Simulation summary

Calculations on vanadium pentoxide (space group Cm) (at the lattice parameters of Ta₂O₅) with WC (remark: doubtful) yield a hole effective mass (harmonic mean over directions) of 1.510 m0.

With r²SCAN, we obtain for TiWO₅ (space group Pm) (+1% biaxial strain parallel to (001)) a hole effective mass (harmonic mean over directions) of 2.008 m0, a strain energy of 3.295 meV per atom and a mean biaxial stress (tension positive) of 4.776 GPa.

With BLYP, we obtain for LiZnPS4 (space group I-4) a hole effective mass (harmonic mean over directions) of 0.968 m0.

Calculations on ordered In₀.₅Ga₀.₅S₀.₂₅Se₀.₇₅ (space group P3m1) with r²SCAN+D3(BJ) yield a hole effective mass (harmonic mean over directions) of 0.370 m0.

Calculations on strontium oxide (space group Fm3̄m) (at the lattice parameters of BaO) with TPSS yield a hole effective mass (harmonic mean over directions) of 0.907 m0.

With RPBE, we obtain for TiSi₅N₈ (space group I4̄) (remark: doubtful) a hole effective mass (harmonic mean over directions) of 1.661 m0.

Calculations on Mg₄Al₆O₁₂S (space group I4̄3m) with PW91 (remark: doubtful) yield a hole effective mass (harmonic mean over directions) of 3.311 m0.

With SCAN, we obtain for ScAlN2 (space group Cm) a hole effective mass (harmonic mean over directions) of 2.896 m0.

With LDA, we obtain for MgO (space group Fm-3m) (-1.5% uniaxial strain along [111]) a hole effective mass (harmonic mean over directions) of 0.861 m0, a strain energy of 2.371 meV per atom and a σ (uniaxial, tension positive) of -5.293 GPa.

Calculations on α-cesium lead bromide (+0.75% biaxial strain parallel to (001)) with LDA yield a hole effective mass (harmonic mean over directions) of 0.114 m0, a strain energy of 0.793 meV per atom and a mean biaxial stress (tension positive) of 0.484 GPa. In experiments on unstrained CsPbBr3 (Pnma), the hole mass is 0.26 m_e (angle-resolved photoelectron spectroscopy).

Calculations on double perovskite Sr₂AlSbO₆ (uniaxially strained by +0.75% along [110]) with LAK (remark: doubtful) yield a hole effective mass (harmonic mean over directions) of 0.994 m0.

With PBE+D3, we obtain for Ag₂SnF₆ (space group P3̄1m) (remark: doubtful) a hole effective mass (harmonic mean over directions) of 3.592 m0.

Calculations on ordered TlGaSe₀.₅Te₁.₅ (space group Cmmm) with GGA-PBE yield a hole effective mass (harmonic mean over directions) of 0.546 m0 and an energy relative to the Fmm2 ordering of -0.295 meV per atom.

Calculations on SnHgZnTe3 (space group Cm) with r²SCAN+rVV10 yield a hole effective mass (harmonic mean over directions) of 0.545 m0.

With GLLB-SC, we obtain for ordered Ga₀.₅Al₀.₅N (space group P3m1) (-1% biaxial strain parallel to (0001)) a hole effective mass (harmonic mean over directions) of 0.676 m0.

With WC, we obtain for Al₃PAs₂ (space group Imm2) a hole effective mass (harmonic mean over directions) of 0.270 m0.

With GGA-PBEsol, we obtain for Zn₃InScO₆ (space group R3m) a hole effective mass (harmonic mean over directions) of 1.377 m0.

Calculations on Ruddlesden-Popper Sr2TiO4 (space group I4/mmm) (+2% biaxial strain in the (110) plane, other dimensions held) with LAK (remark: doubtful) yield a hole effective mass (harmonic mean over directions) of 1.593 m0.

With r²SCAN, we obtain for ordered InP₀.₇₅As₀.₂₅ (space group Cm) (+1.5% (001) biaxial strain, out-of-plane dimension fixed) a hole effective mass (harmonic mean over directions) of 0.136 m0, a strain energy of 5.330 meV per atom and a mean biaxial stress (tension positive) of 2.114 GPa.

With WC, we obtain for cubic perovskite calcium zirconate (remark: doubtful) a hole effective mass (harmonic mean over directions) of 1.237 m0.

With mBJ, we obtain for GeHf₂O₆ (space group C2) (remark: doubtful) a hole effective mass (harmonic mean over directions) of 5.334 m0.

With LDA, we obtain for ordered Ba₀.₅Sr₀.₅TiO₃ (space group P4/mmm) (+1.2% biaxial strain parallel to (110)) (remark: doubtful) a hole effective mass (harmonic mean over directions) of 1.126 m0.

With r²SCAN, we obtain for ordered Ge₀.₁₂₅Si₀.₈₇₅C (space group P3m1) a hole effective mass (harmonic mean over directions) of 0.605 m0.

With r²SCAN, we obtain for Y3Sc2AlN6 (space group P3m1) a hole effective mass (harmonic mean over directions) of 0.414 m0.